First-principles data

ordered ZrGe0.5Si0.5O4 [I-4], -2% biaxial strain in the (001) plane by PBEsol -> volume per atom 9.9 A^3/atom
fcc Ir [Fm-3m] by PBEsol -> volume per atom 14.0 A^3/atom [measured: volume = 14.15 Å³/atom (diffraction)]